{"compound": "Cu2SiSeS2", "space_group": "Imm2", "method": "DFT-HSE06", "calculated energy gap [eV]": 1.27}
{"compound": "low-temperature Li3AsO4", "method": "DFT-HSE06", "calculated energy gap [eV]": 6.55}
{"compound": "BiSc3(BO3)4", "space_group": "R32, rhombohedral", "method": "DFT-HSE06", "calculated energy gap [eV]": 5.25}
{"compound": "ZnBe2S3", "space_group": "Fdd2", "method": "G0W0 with spin-orbit coupling", "calculated energy gap [eV]": 4.72}
{"compound": "tetragonal Cu3SnS4", "method": "HSE06+D3", "calculated energy gap [eV]": 0.00, "experimental value": "Cu3SnS4 (tetragonal, I-42m): optical gap = 1.47 eV (film, direct, p-type, 9.1e20 cm-3 holes, Tauc plot)"}
{"compound": "TeS4O14", "space_group": "P21/c, monoclinic", "method": "an optimally tuned hybrid with spin-orbit coupling", "calculated energy gap [eV]": 6.99}
{"compound": "HfGeTe3", "space_group": "Pnma, orthorhombic", "method": "r²SCANh", "calculated energy gap [eV]": 0.75}
{"compound": "Tl2Hg3Se4", "space_group": "C2/c, monoclinic", "method": "DFT-HSE06", "calculated energy gap [eV]": 1.77, "experimental value": "optical gap = 1.57 eV (at an unstated temperature)"}
{"compound": "alpha-LiGaO2", "method": "DFT-r2SCAN", "calculated energy gap [eV]": 4.88, "experimental value": "LiGaO2 (Pna21): optical gap = 5.6 eV (at an unstated temperature, on a sample made by ion exchange)"}
{"compound": "BaLa2Ru", "space_group": "Pmmn", "method": "DFT-PBEsol", "calculated energy gap [eV]": 0.00}
{"compound": "CoSb2-type IrN2", "method": "DFT-HSE06", "calculated energy gap [eV]": 1.18}
{"compound": "Tl2Pt5S6", "space_group": "P21/c, monoclinic", "method": "DFT-r2SCAN", "calculated energy gap [eV]": 1.17}
{"compound": "Bi3SbTe6", "space_group": "P21/m, monoclinic", "method": "evGW0", "calculated energy gap [eV]": 1.05}
{"compound": "Ca7CdGe16O40", "space_group": "Cm, monoclinic", "method": "r²SCANh", "calculated energy gap [eV]": 4.64}
{"compound": "Cu2BeSnTe4", "space_group": "I-4, tetragonal", "method": "DFT-HSE06", "calculated energy gap [eV]": 0.89}
{"compound": "Zr3Ni6Al2", "space_group": "Im-3m, cubic", "method": "DFT-r2SCAN", "calculated energy gap [eV]": 0.00}